First-principles data

With DFT (PBE), we obtain for the point defect In_Sc^0 (site 3 of 3) in Sc6InN7 (Immm) (28 atoms/cell) an average outward movement of the atoms coordinating the defect site of 0.059 angstrom and a max. displacement of host atoms of 0.082 angstrom.
With SevenNet-0+D3(BJ) (machine-learned potential), we obtain for Sb substituting for Te in BaCd2CTe (P3m1) (1 in 6) a substitution energy of 1.05 eV.
Calculations on the (11-20) surface of WC-type VN (P-6m2) (8.2 Å film) with PET-OMAD-S (machine-learned potential) yield a surface energy σ of 3.39 J m⁻².
Calculations on ordered GeS0.5Se0.5 (Pmc21) with HSE06@PBE yield a theoretical VBM–CBM gap of 1.50 eV. Experiment gives GeS0.5Se0.5 (alloy, Pnma) a band gap of 1.28 eV (optical absorption).
Calculations on the point defect Cl_O (site 1 of 2) in Cs3TaO8 (I-42m) (1/16 substitution) with SCAN yield a total spin moment m_s of the cell of 1 Bohr magnetons and a maximum local spin moment of 0.454 Bohr magnetons.
With revPBE+D3(BJ), we obtain for the (11-20) wurtzite cadmium telluride surface (9.2 Å thick film) (remark: doubtful: it includes the strain energy of another functional's geometry) a surface energy σ of 0.40 J m⁻².
With DFT (PBEsol), we obtain for the (110) surface of OsRuAl4 (C2/m) (8.8 Å film) a work function of 4.37 eV.
Calculations on the (110) surface plane of tetrataenite (NiFe) (7.0 Å thick film) with RPBE yield a near-Fermi-level density of states (DOS, window half-width ≈ 0.2 eV) of 1.007 states/eV per atom, an electron spin polarization in an energy window around E_F of -67.84 % and a maximum local spin moment of 2.985 Bohr magnetons.
Calculations on the point defect Va_Al^0 in rhombohedral AlLaO3 (R-3c) (40 atoms/cell) with DFT (PBEsol) yield a maximum local spin moment of 0.207 Bohr magnetons.
Calculations on Co substituting for Ni in ThNi2B2C (I4/mmm) (1 in 10) with r2SCAN meta-GGA yield a near-Fermi-level density of states (DOS, window half-width ≈ 0.4 eV) of 0.495 states/eV per atom.
Calculations on the point defect Va_Si^0 (site 1 of 2) in LaSi2TaO8 (I-4m2) (36-atom cell, μ_i = μ_i(pure element)) with SevenNet-l3i5+D3(BJ) (machine-learned potential) yield a defect formation energy of 10.23 eV.
Calculations on the point defect H_i^0 in Al5BP6 (Cm) (36 atoms/cell) with DFT-LDA yield a total spin moment m_s of the cell of 1 Bohr magnetons and a maximum local spin moment of 0.236 Bohr magnetons.
Calculations on the (110) ordered W0.5Mo0.5Si2 surface (P4/mmm) (6.8 Å thick film) with DFT (PBE) yield a near-Fermi-level density of states (DOS, window half-width ≈ 0.2 eV) of 0.645 states/eV per atom.
With r2SCAN meta-GGA, we obtain for Cs2MnH3F3 (Fmm2) (remark: doubtful: it includes the strain energy of another functional's geometry) an alloy formation enthalpy from the Fm-3m parent compounds Cs2MnF6 and Cs2MnH6 of -15.27 meV per atom.
Calculations on the (100) AuTlSe2 surface (I-4m2) (5.5 Å thick film) with DFT-LDA (remark: doubtful: the cells may differ in a second way, such as a distortion that only some of them made, so their differences needn't come from the stated change) yield a work function of 5.13 eV.
With DFT (PBEsol), we obtain for ordered FeSe0.5Te0.5 (P-6m2) a unit-cell edge length a of 3.886 angstrom, a c-axis length of 4.944 angstrom, a crystal density of 8.171 g/cm3, a mean NN distance of 2.464 angstrom and a shortest interatomic distance of 2.366 angstrom.